First-principles data

- InIr₄Ca₂Ge₃ (P4̄m2, tetragonal), uniaxially strained by -2.4% along [001]: DFT-HSE06 volume 18.5 Å³ per atom
- Zr₂N₂O (C2/m, monoclinic): DFT-PBEsol volume 12.0 Å³ per atom
- Mo₄RuNb₃ (P4/mmm, tetragonal): DFT-r2SCAN volume 16.2 Å³ per atom
- AuAlNb₆ (Pm3̄, cubic): PET-OMAD-S (machine-learned potential) volume 17.2 Å³ per atom
- Al₆NAs₅ (R3, rhombohedral): DFT-r2SCAN volume 20.1 Å³ per atom
- PtTe2 (P-3m1): revTPSS volume 24.7 Å³ per atom [lab value: volume = 24.43 Å³/atom (diffraction)]
- BaTeCl (C2/m, monoclinic): DFT-PBEsol volume 32.8 Å³ per atom
- Cd₃SSeTe (Imm2, orthorhombic): BLYP volume 25.7 Å³ per atom
- Ni₆WMoTi₈ (I4/mmm, tetragonal): MACE-MPA-0 (machine-learned potential) volume 14.2 Å³ per atom
- NbMoCu3Al3 (Pmm2), +2.4% uniaxial strain along [001]: PET-OMAD-S (machine-learned potential) volume 14.3 Å³ per atom
- B2 VRu (Pm-3m): AM05 volume 13.0 Å³ per atom [lab value: volume = 13.37 Å³/atom (diffraction)]
- CaYB2S6 (R-3): CHGNet 0.3.0 (machine-learned potential) volume 22.9 Å³ per atom
- TaSi2C3 (P3m1), at 6 GPa: DFT-r2SCAN volume 11.3 Å³ per atom
- In₄Ni₄Co₄Zr₃Hf (P4̄3m, cubic): DFT-r2SCAN volume 15.6 Å³ per atom
- SnTiScN (P3̄m1, trigonal): DFT-PBEsol volume 15.3 Å³ per atom
- Fe₅ZrNb₄ (P4/mmm, tetragonal), at 6 GPa: DFT-PBEsol volume 13.8 Å³ per atom